First-principles data

With SevenNet-0 (machine-learned potential), we obtain for the (100) surface of C49 TiSi2 in Cmcm (7.1 Å film) an E_surf of 1.52 J m⁻².

With HSE, we obtain for TiSiO4 in Imm2 a computed energy band gap of 5.70 eV.

Calculations on Ga2AlInO6 in R3 with GGA-PBE yield a lattice constant a of 5.132 Å and a lattice parameter c of 13.82 Å.

Calculations on Li2TaNbS6 in R3 with GGA-PBEsol yield a heat of formation of -1.06 eV atom⁻¹.

Calculations on the (110) surface of Ba3Sr in Fm-3m (13.7 Å film) with GGA-PBE yield a density of electronic states g(E) within roughly 0.2 eV on either side of the Fermi level of 1.401 states/eV per atom.

Calculations on CsCl-type SiCo in Pm-3m with WC yield a density of electronic states g(E) within roughly 0.2 eV on either side of the Fermi level of 0.879 states/eV per atom, an average electron speed at the Fermi level of 2.528 10⁵ m/s, a spin polarization near E_F of -55.42 % and a maximum spin magnetic moment on a single atom of 0.535 μ_B.

With MACE-MPA-0+D3(BJ) (machine-learned potential), we obtain for an ultrathin sheet of 1T-SnSSe (thickness 1 layer) a cleaving energy of 0.36 J m⁻².

With HSE06@PBE, we obtain for a sheet of PbBr2 in P63mc (1 layer) an ionization potential of 7.62 eV.

Calculations on the La2Co3 (110) surface in Cmce (6.4 Å thick film) with r²SCAN yield a magnetization M of 0.50 μB per atom.

With GGA-PBEsol, we obtain for the (10-11) surface of ilmenite CdTiO3 in R-3 (13.0 Å film) an average nearest-neighbour interatomic distance of 1.917 Å, a film thickness (nucleus to nucleus) of 12.38 Å and a shortest nearest-neighbor distance of 1.757 Å.

With DFT-LDA, we obtain for ZrHfTi2O8 in C222 a computed energy band gap of 2.16 eV.

With revTPSS, we obtain for MgZnO2 in P3m1 a computed largest energy gap near the Fermi level of 1.735 eV and a computed energy gap between occupied and unoccupied states of 1.735 eV. When MgZnO2 (alloy, P63mc) is measured, the band gap is 4.5 eV (film).

Calculations on β-gallium sesquioxide with HSE06@PBE yield a computed energy band gap of 4.01 eV. Measurements on it find a band gap of 4.8 eV (β, 298 K).

With DFT-LDA, we obtain for a neutral Te-on-Se antisite (site 1 of 4) in Mo4S3Se4Te in Pm (24-atom cell, from the pure elements) (remark: doubtful: it includes the strain energy of another functional's geometry) a ΔE_f of 0.88 eV.

With DFT-LDA, we obtain for an ultrathin sheet of SnGeSeTe in Pm (thickness 1 layer) (remark: doubtful) an E_vac − E_CBM of 3.61 eV.

With HSE06@PBE, we obtain for an ultrathin sheet of InGaSe2 in P-3m1 (number of layers: 4) a computed direct band gap of 1.332 eV.

With GGA-PBEsol, we obtain for InGa2Al2P2As3 in Pm a density of 4.347 g/cm^3, an average nearest-neighbour interatomic distance of 2.415 Å, a lattice constant a of 6.936 Å, a lattice constant b of 4.013 Å, a lattice parameter c of 16.49 Å and a conventional unit cell angle β of 98.02 °.

Calculations on the Pb2SSe (110) surface in P4/mmm (9.0 Å thick film) with PW91 (remark: doubtful: it includes the strain energy of another functional's geometry) yield an E_surf of 0.21 J m⁻².

Calculations on Fe2PtNi in P4/mmm with GGA-PBEsol yield a K_0 of 217 GPa.

Calculations on InAlPAs in Pm with GGA-PBE yield a mean atomic volume of 25.3 A^3/atom.

Calculations on the (010) surface of TaNbN2 in Pmc21 (11.5 Å film) with PET-OMAD-S (machine-learned potential) yield an E_surf of 1.14 J m⁻².

Calculations on In2Sc3N5 in Immm with optB88-vdW (remark: doubtful: it includes the strain energy of another functional's geometry) yield a heat of formation of -1.26 eV atom⁻¹.

With GGA-PBE, we obtain for the Br_Se defect (6-fold site) in a sheet of Bi2Sb2As2Se2Te7 (substitution level 1/4) a substitution energy of -0.21 eV.

With rVV10, we obtain for a (001) film of TaSi2 (about 8 Å thick, with Al for the outermost Si) an E_vac − E_F of 3.28 eV.